Calculations on orthorhombic NiLaGe2O7 in Cmme with r2SCAN yield a largest atomic spin magnetic moment of 1.820 μ_B.

Calculations on WMo in Imma with PBE yield a N(E) within ~0.2 eV of EF of 0.535 states/eV per atom, an average Fermi velocity of 7.201 10⁵ m/s, a Drude plasma energy ħω_p averaged over directions of 7.604 eV and a ρ0λ averaged over transport directions of 7.476 10⁻¹⁶ Ω m².

Calculations on α-cristobalite SiO2 in P41212 with PBE yield an energy per atom referenced to the P213 structure of -2.23 meV per atom.

With SevenNet-l3i5 (machine-learned potential), we obtain for monoclinic Zn2CdMgO4 in Cm an average volume per atom of 13.4 Å³ per atom.

With PBE, we obtain for tetragonal Hf2SrBaO6 in P4/mmm (remark: doubtful) a hole conductivity effective mass (directional harmonic mean) of 1.268 m0.

Calculations on orthorhombic AlB3N4 in Pmm2 (at 1.5 GPa) with rev-vdW-DF2 yield a cell length a of 2.625 Å, a length of lattice vector b of 6.049 Å, a length of lattice vector c of 9.375 Å, a ρ_calc of 2.576 g/cm^3, a mean NN distance of 1.479 Å and a shortest B–X distance (X in the first shell) of 1.417 Å.

With PBE, we obtain for hexagonal Hf3Sc in P63/mmc (under uniaxial strain of -1.6% in the [0001] direction) an average strain perpendicular to the loading direction of 0.398 %.

Calculations on rhombohedral Li2Rb2AsBr in R3m with PET-MAD-S 1.6 (machine-learned potential) yield a wavenumber of the lowest-lying optical phonon at the Brillouin zone centre (negative if imaginary) of -39.74 1/cm.

Calculations on monoclinic InScN2 in C2/m ((001) biaxial strain, ε = -1%) with PBEsol yield a maximum distance from In to its first-shell neighbors of 2.327 Å and a perpendicular strain ε⊥ along the (001) normal of 0.651 %.

Calculations on monoclinic Zr3HfO8 in C2/m (at 8 GPa) with r2SCAN yield a maximum distance from Hf to its first-shell neighbors of 2.169 Å and a volume change of -2.833 %.

With PBEsol, we obtain for cubic GeTe in Fm-3m a cell length a of 5.901 Å, a ρ_calc of 6.473 g/cm^3 and a mean NN distance of 2.950 Å. In experiments on it, a = 6.01 Å (rocksalt) and the density is 6.14 g/cm³ (halite).

With SevenNet-0 (machine-learned potential), we obtain for monoclinic TaYLi4O6 in C2 (under uniaxial strain of +0.8% in the [100] direction) an average volume per atom of 10.6 Å³ per atom.

With PBEsol, we obtain for rhombohedral Sb ((0001) biaxial strain, ε = +1%) (remark: doubtful) a N(E) within ~0.2 eV of EF of 0.081 states/eV per atom.

Calculations on orthorhombic NiCoRbF6 in Imma with PBE+U yield a total magnetic moment per atom of 0.22 μ_B/atom.

With MS2, we obtain for trigonal ZnHgSe2 in P3m1 (under uniaxial strain of -1% in the [0001] direction) a theoretical minimum direct energy gap of 0.164 eV.

With PBE, we obtain for MgZnO2 in R-3m (+1.2% uniaxial strain along [0001]) an average volume per atom of 10.0 Å³ per atom.

With r2SCAN, we obtain for monoclinic Ti3ZrSi3Ge in Pm a cell length a of 5.113 Å, a length of lattice vector b of 3.699 Å, a length of lattice vector c of 6.697 Å, a ρ_calc of 5.135 g/cm^3, a mean NN distance of 2.531 Å and a β (conventional cell) of 90.64 °.

With r2SCAN, we obtain for dyscrasite (Ag3Sb) in Pmm2 (under uniaxial strain of +0.8% in the [100] direction) an average volume per atom of 19.7 Å³ per atom. As measured, unstrained Ag3Sb (Pmm2) has a volume of 18.93 Å³/atom (diffraction).

With rev-vdW-DF2, we obtain for monoclinic Cd2AsPTe6 in Cm an average volume per atom of 32.8 Å³ per atom.

With r2SCAN, we obtain for hexagonal LaSb2As3 in P-6m2 ((10-10) biaxial strain, ε = -0.75%) a N(E) within ~0.2 eV of EF of 0.295 states/eV per atom, a strain energy of 1.071 meV per atom and a half-trace of the in-plane stress tensor (compression negative) of -0.783 GPa.

Calculations on zircon-type ScPO4 (under uniaxial strain of -1.5% in the [110] direction) with HSE06 yield a theoretical minimum direct energy gap of 7.155 eV.

Calculations on Fe in Fm-3m with LAK (remark: doubtful) yield an average volume per atom of 10.4 Å³ per atom. Experimentally, it has a volume of 11.58 Å³/atom (diffraction).

With r2SCAN+D3(BJ), we obtain for monoclinic Ga6Al2Te3Se3S2 in Pm (at 3 GPa) a hole conductivity effective mass (directional harmonic mean) of 0.299 m0.

With r2SCAN, we obtain for rhombohedral Nb2LiNaO6 in R3 (under uniaxial strain of -0.8% in the [0001] direction) an electron effective mass of 1.37 m0.

With LDA (VWN), we obtain for tetragonal Mn3Fe13 in P4/mmm ((001) biaxial strain, ε = +1.5%) a N(E) within ~0.4 eV of EF of 1.226 states/eV per atom, a spin polarisation in the vicinity of the Fermi level of 39.13 % and a largest atomic spin magnetic moment of 2.211 μ_B.

With PBEsol, we obtain for a sheet of Bi2Te3 a theoretical Eg of 0.95 eV.

With PET-OMat-S (machine-learned potential), we obtain for a sheet of AsP (in-plane strain: -1.5%, biaxial) a strain energy of 3.860 meV per atom and an average in-plane stress (tensile positive) of -1.043 N/m.

With PBEsol, we obtain for YNbO4 in P21/c a theoretical Eg of 2.11 eV. When YNbO4 (C2/c) is measured, the band gap is 4.1 eV (powder, absorption edge and luminescence excitation).

With r2SCAN+D3(BJ), we obtain for Y2Bi2AsCl in P3m1 a N(E) within ~0.4 eV of EF of 0.656 states/eV per atom.

Calculations on monoclinic Ge3Si3N8 in C2 ((100) biaxial strain, ε = +3%) with PET-OMAD-S (machine-learned potential) yield a strain energy of 17.30 meV per atom and a half-trace of the in-plane stress tensor (compression negative) of 8.773 GPa.

Calculations on orthorhombic Sn2Cu3Ag3 in Pmm2 with PBEsol yield a maximum distance from Cu to its first-shell neighbors of 3.065 Å.

With LDA, we obtain for tetragonal HgRb2F4 in I4/mmm a formation enthalpy of -2.35 eV atom⁻¹.